DFT results

In6TeSe2S3 (space group P3m1) / DFT-r2SCAN / computed smallest direct gap: 0.407 eV
Fe$_{6}$SiN$_{2}$ (space group P$\bar{3}$1m, no. 162), at a pressure of 15 GPa / DFT-PBEsol / net magnetic moment: 0.86 μB per atom
ordered Cs$_{2}$Mg$_{0.5}$Cd$_{0.5}$Pb (space group C2/m, no. 12) / SOGGA (remark: doubtful: the gap is so narrow that the bands may be inverted) / mean electron effective mass: 0.37 electron masses
InAl$_{5}$SbAs$_{5}$ (space group P3m1, no. 156), at a pressure of 4 GPa / PBEsol+SOC / computed smallest direct gap: 0.396 eV
K$_{2}$SI$_{3}$Br$_{3}$ (space group Fmm2, no. 42) / DFT (LDA) (remark: doubtful: the gap is so narrow that the bands may be inverted) / mean electron effective mass: 0.17 electron masses
FePtPdCu (space group I-4m2) / vdW-DF2 / volume: 15.2 Å³ per atom
ordered Mg$_{2}$Sn$_{0.5}$Si$_{0.5}$O$_{4}$ (space group P3m1, no. 156), uniaxial strain ∥ [1$\bar{1}$00]: +2% / DFT-HSE06 / computed band gap: 4.77 eV
Si$_{2}$H$_{8}$N$_{2}$ (space group P2$_{1}$/c, no. 14), at a pressure of 2 GPa / HSE06+D3 (remark: doubtful) / hole mass (harmonic mean over directions): 2.581 m_e
UGe2 (space group Cmmm), +4.5% biaxial strain in the (100) plane / SOGGA11 / density of states within about 0.2 eV of the Fermi level: 1.731 states/eV per atom / spin polarisation near the Fermi level: 60.84 % / largest spin moment on one atom: 1.649 μB [measured: unstrained UGe2 (orthorhombic, Cmmm): ordered moment 1.5 μB (single crystal, for U)]
Cs$_{2}$BiSbO$_{4}$ (space group C2, no. 5) / MACE-MPA-0+D3(BJ) (machine-learned potential) (remark: doubtful: it relaxed to a cell whose proportions differ from the given one's by over 8%) / formation energy: -1.62 eV per atom
D019 MoCo3 (space group P63/mmc), +0.5% biaxial strain in the (0001) plane / DFT-PBEsol / volume: 11.2 Å³ per atom [measured: unstrained MoCo3 (P63/mmc): volume 11.69 Å³/atom (diffraction)]
CrAu3 (space group I4/mmm) / PBEsol+DMFT / largest lasting moment of a d shell in the paramagnet: 4.423 μB / largest instantaneous moment of a d shell: 4.494 μB